According to ωB97X, wurtz-kesterite copper zinc silicon sulfide (+1.5% biaxial strain in the (001) plane) has a computed min. direct gap of 7.757 eV. In the lab, unstrained Cu2ZnSiS4 (wurtz-stannite, Pmn21) shows a smallest direct gap of 3.32 eV (300 K). According to evGW0@r²SCAN, Ba2Nb2O7 [C2/m] (+1.5% uniaxial strain along [010]) has a computed band gap of 6.0 eV. At the r²SCAN+rVV10 level, SnCuF6 [P-1] (-3% uniaxial strain along [010]) shows an atomic volume of 12 Å3/atom. Measurements on unstrained SnCuF6 (P-1) find a volume of 13.44 Å³/atom (diffraction). At the PET-MAD-S 1.6 (machine-learned potential) level, MgAgTe2 [Amm2] shows an atomic volume of 28 Å3/atom. According to r2SCAN, Zn2Au2Ba3As4 [P-3m1] has a cell parameter a of 4.478 Å, a cell length c of 16.65 Å, a D_calc of 7.098 g/cm3 and a mean nearest-neighbor separation of 2.784 Å. At the PET-OMAD-S (machine-learned potential) level, GaAl3P2As2 [Pmm2] (remark: without LO-TO splitting) shows a maximum zone-center phonon frequency (no LO-TO splitting) of 435 cm-1. At the PET-MAD-S 1.6 (machine-learned potential) level, AlIn5NP5 [Cm] shows a B0 of 74 GPa. According to TASK, AuSiAs [R3m] has a computed min. direct gap of 2.222 eV. At the r²SCAN+SOC level, AuBa2 [P-3m1] shows an electronic density of states near the Fermi level (within about 0.2 eV) of 0.829 states/eV per atom and a Fermi-surface average of vF of 4.008 10⁵ m/s. At the TASK level, Ca3GeO [Imma] shows a computed band gap of 0.9 eV. When it is measured, the band gap is 0.8 eV (powder, diffuse reflectance). According to LDA, InCsTe2 [I-4m2] has a computed min. direct gap of 0.752 eV. According to HSE06, Mo3VTa2 [P4/mmm] (remark: doubtful: it includes the strain energy of another functional's geometry) has a formation enthalpy of -0.2 eV per atom. According to HSE06, Ge3Si [R3m] (+2% biaxial strain in the (0001) plane) has a computed min. direct gap of 0.633 eV, an energy difference ΔE with respect to the unstrained lattice of 10.38 meV/atom and a mean biaxial stress (tension positive) of 3.733 GPa. According to PBEsol, K2NaI3 [I4/mmm] has a ΘD (elastic) of 137.8 K. According to PBEsol, MoHfTa2P4 [P3m1] (remark: doubtful) has a room-temperature resistivity of 48 micro-ohm cm. According to LDA, AlB [R3m] has an atomic volume of 11 Å3/atom. According to DSH, zircon-type BNbO4 has a computed min. direct gap of 4.975 eV. According to PBEsol, Zn3BeTe4 [R3m] (+6.75% shear strain between [1-100] and [0001]) has a computed band gap of 1.4 eV. At the PBEsol level, Ga3CuAs2Se2 [P-4m2] shows a formation enthalpy of -0.4 eV per atom. At the rMS-RPBEl level, AlSr2O4 [I4/mmm] shows a formation enthalpy of -2.5 eV per atom. According to OFR2, Ga4NP3 [Pmm2] (remark: doubtful: the gap is so narrow that the bands may be crossed or inverted) has a computed min. direct gap of 0.087 eV. According to r2SCAN, NbTiCN [R3m] has a frequency of the lowest Γ-point optical mode (negative values denote imaginary frequencies) of 173.2 cm-1. At the r2SCAN level, Al3Zn2Mg [Cmmm] (on the lattice of MgZn2Ga3) shows a frequency of the lowest Γ-point optical mode (negative values denote imaginary frequencies) of 96.33 cm-1. At the r2SCAN level, zinc germanate [Imma] shows a static dielectric constant ε0 of 12. When Zn2GeO4 (R-3) is measured, the static permittivity is 7.02 (polycrystal, infrared dispersion analysis).